CdAsSe3 (space group R-3)
functional: HSE06+D3(BJ)
calculated E_g^dir: 2.010 eV
harmonic mean of the directional hole effective masses: 0.612 m0

CdP2 (space group I4122)
functional: revPBE0
calculated E_g^dir: 2.897 eV
measured: CdP2 (P43212): band gap = 2.06 eV (single crystal, 300 K)

AgGaSeTe (space group Cc), at p = 3 GPa
functional: HSE
calculated E_g^dir: 1.416 eV

Li3Cl2At (space group Imm2), ε_biax = +1.2% in the (001) plane
functional: HSE
calculated E_g^dir: 4.284 eV

CaAuO2 (space group C2/m)
functional: HSE
calculated E_g^dir: 2.477 eV

SnBrI3 (space group P21)
functional: r2SCAN+D3(BJ)
calculated E_g^dir: 2.276 eV

Mg3ZnO4 (space group Cmmm), +2.4% biaxial strain in the (001) plane
functional: HSE
calculated E_g^dir: 5.011 eV

InAsO4 (space group I-4)
functional: DD-r2SCANH
calculated E_g^dir: 7.334 eV